First-principles data

[r2SCAN meta-GGA] intermetallic Li3Tl in Fm-3m, no. 225: V/N = 18.4 Å^3/atom; vs observed: volume 18.55 Å³/atom (diffraction)